First-principles data

We ran r²SCAN on CsLaTl2I6 (space group R3) (on the lattice of RbLaTl2I6) and found that its computed smallest direct gap is 3.060 eV. When Na2YBiTe3Se (space group Pm) (-2% biaxial strain in the (010) plane) is calculated with r²SCAN, the longest Bi bond length in the first coordination shell is 3.120 angstrom and the strain perpendicular to the (010) plane is 1.126 %. We ran optB88-vdW on RbTlHgS2 (space group P2/c) and found that its computed band gap is 1.46 eV. When CaSnO3 (space group R-3) (-2% biaxial strain in the (0001) plane) is calculated with r²SCAN, the softest optical mode frequency at q = 0 (negative if unstable) is 158.8 cm^-1, the mean clamped-ion dielectric constant is 3.534, the directionally averaged long-wavelength refractive index is 1.880 and the birefringence (ne − no) is -0.058. We ran GGA-PBEsol on ScAlGe (scandium aluminum germanide) (space group I4/mmm) (remark: without LO-TO splitting) and found that its highest Γ-point phonon frequency is 331 cm^-1. When As4CdGe2Mg (space group I-4) is calculated with DD-r2SCANH, the computed smallest direct gap is 1.089 eV. When Al3BN2Sb2 (space group Cm) is calculated with GGA-PBEsol, the mean density of states in a window of roughly ±0.2 eV centred on EF is 0.235 states/eV per atom. We ran SOGGA11-X on SrZn2As2 (strontium zinc arsenide) (space group P-3m1) and found that its computed band gap is 2.70 eV. When ScNbO4 (scandium niobium oxide) (space group I4_1/a) is calculated with r²SCAN, the computed smallest direct gap is 4.074 eV. Measurements on ScNbO4 (P2/c) find an optical gap of 4.8 eV (from a fit with excitons, not a Tauc plot, at room temperature, by diffuse reflectance, on a powder). When the Re-Os compound Re7Os (space group P-6m2) is calculated with DFT-LDA, the ΔHf is -0.03 eV atom⁻¹. We ran r²SCAN on Na2AcBiSe4 (sodium actinium bismuth selenide) (space group P2/m) and found that its softest optical mode frequency at q = 0 (negative if unstable) is 24.34 cm^-1. When Cd4HgZnS6 (cadmium mercury zinc sulfide) (space group P3m1) is calculated with r²SCAN, the computed band gap is 1.08 eV.